| Crystal | Symmetry | Case | Method | Remark | Result | measured |
|---|---|---|---|---|---|---|
| YRuSn₂ | #63 | (001) face, 11.0 Å slab | PET-OMat-S (machine-learned potential) | - | E_surf 1.05 J/m² | - |
| SrSb₂ | #11 | (010) face, 8.7 Å slab | PET-MAD-S 1.6 (machine-learned potential) | - | E_surf 0.52 J/m² | - |
| Ti₁₀FeSb₅ | #5 | neutral Vac_Sb (next to 2 Fe and 8 Ti), supercell size: 32 atoms | PBEsol | doubtful | cell spin magnetic moment 0.000 μ_B | - |
| HfTiN₂ | #141 | - | PET-OMat-S (machine-learned potential) | - | V/N 10.8 Å³ per atom | - |
| TiMo₂Al | #216 | Ni_Al, 1-in-16 replacement | r2SCAN | - | cell parameter a 6.274 Å; mean distance between the dopant and its 8 nearest neighbours 2.634 Å; volume change per atom -0.476 % | - |
| LaLuO3 | P63/mmc | (11-20) surface, 5.7 Å film | PBEsol | - | EA 1.74 eV | - |
| CoPt₂Ni₃ | #164 | - | PBEsol+DMFT | - | long-time d-shell moment in the paramagnet (maximum over sites) 1.629 μ_B; highest instantaneous on-site magnetic moment of the d electrons 1.922 μ_B; quasi-particle mass in units of the bare band mass 3.366 | - |
| KGdS₂ | #166 | - | HSE06 | - | calculated maximum bandgap in the neighbourhood of the Fermi energy 2.907 eV; calculated HOMO-LUMO energy gap ΔEHL 2.907 eV; largest single-site spin moment (m_max) 7.014 μ_B | KGdS2 (R-3m): band gap 3.76 eV (doped, band edge in photoluminescence excitation) |
| CsAlSe₂ | #15 | - | MACE-MPA-0 (machine-learned potential) | - | bulk modulus K 15 GPa | - |
| Zn₁₂Sb₅As₃O₂₄ | #1 | - | HSE06 | doubtful: it includes the strain energy of another functional's geometry | mixing enthalpy with respect to P21/c Zn₃As₂O₆ and P21/c Zn₃Sb₂O₆ -0.962 meV atom⁻¹ | - |
| RuRhPt₂Al₄ | #99 | (110) face, 8.7 Å slab | HSE06 | - | calculated energy band gap 0.00 eV | - |
| HfGeS | #129 | Ga_Ge, 1-in-8 replacement | LDA | doubtful: it includes the strain energy of another functional's geometry | substitutional energy -0.20 eV | - |
| Mg2Pd3Sn | C2/m | - | r2SCAN | - | bulk modulus K 119 GPa | - |
| chalcopyrite ZnSnAs₂ | #122 | Si_Zn, 1-in-10 replacement | r2SCAN | doubtful | substitutional energy 1.94 eV | - |
| Sc₂Pt₂Ga | #71 | (100) face, 8.5 Å slab | optB88-vdW | - | E_vac − EF 4.38 eV | - |
| Au₃Cu₂Zn₃ | #189 | (101̄0) face, 18.1 Å slab | PBEsol | doubtful: the k-mesh, or the interpolation on it, may be too coarse | E_vac − EF 4.62 eV | - |